Crystal, Space group, Case, Method, Remark, Highest optical phonon frequency at Γ [cm⁻¹], measured
rhombohedral CCdN2, "R-3m, #166", pressurized to 10 GPa, PBEsol, without LO-TO splitting, 2126, -
PdAuInSb, P3m1, -, PET-OMAD-S (machine-learned potential), without LO-TO splitting, 191, -
MgZn2O3, I-4m2, -, PBEsol, without LO-TO splitting, 579, -
rock-salt PbTe, Fm-3m, -, PBEsol, without LO-TO splitting, 45, "highest zone-centre phonon 18 cm⁻¹ (rock salt, 5 K, optical spectroscopy)"